We ran r²SCAN on calcium gallium manganese oxide (Ca₄Ga₂Mn₂O₁₁) (space group P4/mmm) (remark: not the ground state; doubtful: it includes the strain energy of another functional's geometry) and found that its E_form is -2.49 eV/atom.

We ran SevenNet-l3i5+D3(BJ) (machine-learned potential) on scandium aluminum nitride (ScAl₅N₆) (space group R3) (remark: without LO-TO splitting) and found that its top zone-centre optical mode is 771 cm^-1.

When FeV₂O₃F₆ (space group C2) is calculated with PBE+U, the magnetic moment per atom is 0.33 μ_B/atom.

We ran GGA-PBEsol on tetragonal Ru2Si3 (space group P-4c2) (+1.5% biaxial strain in the (001) plane) (remark: doubtful: the gap is so narrow that the bands may be inverted) and found that its hole effective mass m_h* harmonically averaged over directions is 0.418 m_0. In the lab, unstrained Ru2Si3 (orthorhombic, Pbcn) shows a hole mass of 7.5 m_e (derived from temperature dependence of transport, Hall mobility and Seebeck).

When WMoN2 (space group C2/m) (+2.4% uniaxial strain along [010]) is calculated with GGA-PBEsol, the near-Fermi-level density of states (DOS, window half-width ≈ 0.4 eV) is 0.448 states/eV per atom, the E_strained − E_unstrained is 8.852 meV/atom and the σ_uniaxial (tensile > 0) is 11.90 GPa.

When PbZrO3 (space group Amm2) (+1% biaxial strain in the (001) plane) is calculated with PET-MAD-S 1.6 (machine-learned potential), the volume per atom is 14.8 Å³ per atom. Experiment gives unstrained PbZrO3 (Amm2) a volume of 14.36 Å³/atom (diffraction).

We ran GGA-PBEsol on Al₂AsSb (space group R3m) and found that its m_e* is 0.10 m_0.

When manganese cobalt silver germanide (MnCoAgGe) (space group F-43m) is calculated with SCAN, the near-Fermi-level density of states (DOS, window half-width ≈ 0.2 eV) is 0.397 states/eV per atom, the average v_F is 5.384 10⁵ m/s, the spin polarization near the Fermi level is -33.91 % and the highest spin moment of any atom is 3.866 Bohr magnetons.

When Li2NbTaO6 (space group R-3) is calculated with HSE06@PBE, the calculated E_g is 4.73 eV.

We ran GGA-PBEsol on CSi₄ (space group R3m) and found that its volume per atom is 15.7 Å³ per atom.

We ran PET-MAD-S 1.6 (machine-learned potential) on the Ca-Zr-Ag-Pb compound CaZrAg₂Pb₂ (space group P-62m) (pressure: 6 GPa) and found that its volume per atom is 22.0 Å³ per atom.

When rock-salt CaTe (space group Fm-3m) is calculated with GGA-PBE, the volume per atom is 32.7 Å³ per atom. In the lab, it shows a volume of 31.93 Å³/atom (diffraction).